First-principles data

[PBEsol] ordered Mg0.25Cd0.5Zn0.25S (space group P3m1): static dielectric constant = 9
[PBEsol] ordered Hf0.5Zr0.5GeO4 (space group I-4m2), (001) in-plane biaxial strain of -1.5%: static dielectric constant = 14
[PBE+D3(BJ)] BeBr2 (space group Ibam), [001] axis strained by +3%, remaining dimensions unchanged: static dielectric constant = 4
[PBEsol] CuBaSF (space group P4/nmm): static dielectric constant = 14
[PBE] rutile HfO2 (space group P4_2/mnm), (001) in-plane biaxial strain of +1.2%: static dielectric constant = 30; vs measured: HfO2 (phase not stated): static permittivity = 25 (gate dielectric)
[PBE] ordered GaP0.5As0.5 (space group P3m1) (remark: doubtful): static dielectric constant = 14
[PBEsol] ordered Cd0.5Zn0.5S0.5Se0.5 (space group Pmc2_1), under uniaxial strain of +2.4% in the [010] direction (remark: doubtful): static dielectric constant = 10
[LDA] Li2SiO3 (space group Cmc21), -1.6% biaxial strain in the (100) plane: static dielectric constant = 6; vs measured: unstrained Li2SiO3 (Cmc21): static permittivity = 6.7 (1 kHz to 10 MHz)
[PBEsol] AgAlAs2P2 (space group C2) (remark: doubtful): static dielectric constant = 18
[PBEsol] alpha-Ga2O3 (space group R-3c): static dielectric constant = 15; vs measured: Ga2O3 (alpha, corundum, R-3c): static permittivity = 12.14 (film, in the basal plane, 300 K, infrared ellipsometry with LST relation)
[PBEsol] wurtzite ZnSe (space group P63mc) (remark: doubtful): static dielectric constant = 10; vs measured: ZnSe (phase not stated): static permittivity = 9.1 (single crystal, low frequency, cubic)
[PBE] hexagonal CdS, (0001) in-plane biaxial strain of +1.5% (remark: doubtful): static dielectric constant = 10; vs measured: unstrained CdS (P63mc): static permittivity = 9.53 (compressional-mode transducer orientation)